Calculations on ordered In<sub>0.4</sub>Al<sub>0.6</sub>As<sub>0.8</sub>Sb<sub>0.2</sub> (Cm, #8) with r²SCAN yield a hole effective mass (harmonic mean over directions) of 0.184 mₑ.

Calculations on Mg<sub>2</sub>O<sub>6</sub>ScTa (R3, #146) (-0.75% equibiaxial strain in (0001)) with HSE06 yield a calculated band gap of 6.1 eV.

With AM05, we obtain for F<sub>6</sub>PbPd (R-3, #148) ((0001)-plane biaxial strain: +2%, cell clamped out of plane) a calculated band gap of 1.6 eV.

With r²SCAN, we obtain for Bi<sub>2</sub>Cs<sub>2</sub>O<sub>5</sub> (P1, #1) (-2.25% [100] uniaxial strain, lateral dimensions fixed) (remark: doubtful: this method may have relaxed the cell to another structure than the given one; without LO-TO splitting) a highest Γ-point phonon frequency of 617 cm^-1.

With RPA@r2SCAN, we obtain for B<sub>6</sub>Nb<sub>2</sub>Ti (R-3m, #166) an enthalpy of formation of -0.9 eV per atom.

With LDA, we obtain for Sb2Se2Te (R-3m) (-1% uniaxial strain along [0001]) a calculated band gap of 0.0 eV.

Calculations on RhV (P2/m, #10) (-1% equibiaxial strain in (001)) with PET-OMat-S (machine-learned potential) yield an average volume per atom of 14 Å3/atom. In experiments on unstrained RhV (P4/mmm), the volume is 13.58 Å³/atom (diffraction).

Calculations on Al<sub>3</sub>BN<sub>2</sub>P<sub>2</sub> (P-4m2, #115) with PBEsol yield an average volume per atom of 13 Å3/atom.

With vdW-DF2, we obtain for Mg<sub>4</sub>RbSb<sub>3</sub> (P4/mmm, #123) (remark: without LO-TO splitting) a highest Γ-point phonon frequency of 259 cm^-1.

With PBEsol, we obtain for chalcopyrite ZnGeP2 (I-42d) (+3.38% shear strain between [100] and [001]) a frequency of the lowest Γ-point optical mode (negative values denote imaginary frequencies) of 92.73 cm^-1.

Calculations on RuTa<sub>3</sub>W<sub>2</sub> (P3m1, #156) with PET-MAD-S 1.6 (machine-learned potential) yield a bulk modulus B<sub>0</sub> of 207 GPa.

Calculations on ordered Mg<sub>0.5</sub>Zn<sub>0.5</sub>O (P-6m2, #187) (+3% equibiaxial strain in (10-10)) with PBEsol yield an average volume per atom of 11 Å3/atom.

With PBEsol, we obtain for YTl2BiSeS3 (Pm) a hole effective mass (harmonic mean over directions) of 0.352 mₑ, a G<sub>VRH</sub> of 25.35 GPa, an aggregate Young's modulus Y (VRH) of 64.55 GPa, a largest normal-mode wavenumber at the simulation cell's Brillouin-zone center of 245.0 cm^-1, an excess enthalpy over a mechanical mixture of P2/m YTl<sub>2</sub>BiS<sub>4</sub> and P2/m YTl<sub>2</sub>BiSe<sub>4</sub> of 6.962 meV atom⁻¹ and a Poisson's ratio (Voigt–Reuss–Hill average) of 0.273.

With HSE06, we obtain for Pb3SnTe4 (Cmmm) a calculated band gap of 0.6 eV.

Calculations on rhombohedral BiAlO3 (R3c) with r²SCAN (remark: doubtful: two programs disagree under PBEsol) yield a phonon thermal conductivity along the c-axis at room temperature of 5.170 W/(m·K).

Calculations on zinc monoselenide (P4<sub>2</sub>/mnm, #136) with r²SCAN yield an E − E<sub>ZB</sub> of 53.17 meV atom⁻¹.

With HSE06, we obtain for As<sub>2</sub>BaCoIr (F222, #22) a N(E) within ~0.4 eV of E<sub>F</sub> of 0.365 states/eV per atom and an excess enthalpy over a mechanical mixture of I4/mmm BaIr<sub>2</sub>As<sub>2</sub> and I4/mmm BaCo<sub>2</sub>As<sub>2</sub> of -4.093 meV atom⁻¹.

With PBEsol+DMFT, we obtain for SrCo3Ga2 (P6/mmm) a largest persistent d-electron local moment in the paramagnet of 0.549 μB, a max. d-shell μ<sub>inst</sub> of 1.451 μB and an effective mass enhancement of 2.250.

With HSE06, we obtain for Ir3Ga2Al (P4/mmm) (remark: without LO-TO splitting) a highest Γ-point phonon frequency of 387 cm^-1.

Calculations on Al<sub>5</sub>C<sub>3</sub>N (P6<sub>3</sub>mc, #186) (+3% equibiaxial strain in (10-10)) with PBEsol yield an average volume per atom of 12 Å3/atom. As measured, unstrained Al5C3N (P63mc) has a volume of 11.22 Å³/atom (diffraction).

With r²SCAN, we obtain for AuInPd<sub>3</sub>Sn (P3m1, #156) a ρλ figure of merit for c-axis transport of 10.90 10⁻¹⁶ Ω m².

Calculations on HfMoN<sub>2</sub> (Pmma, #51) with PET-OMAD-S (machine-learned potential) yield a bulk modulus B<sub>0</sub> of 286 GPa.

With PET-OMat-S (machine-learned potential), we obtain for CaCo<sub>2</sub>O<sub>6</sub> (P-31m, #162) (+0.75% [11-20] uniaxial strain) an energy relative to the unstrained structure of 0.295 meV atom⁻¹ and a uniaxial stress σ (positive in tension) of 0.967 GPa.

With PET-OMat-S+D3(BJ) (machine-learned potential), we obtain for As<sub>2</sub>Mg<sub>3</sub>PRbZn (Pmm2, #25) a frequency of the lowest Γ-point optical mode (negative values denote imaginary frequencies) of 37.44 cm^-1.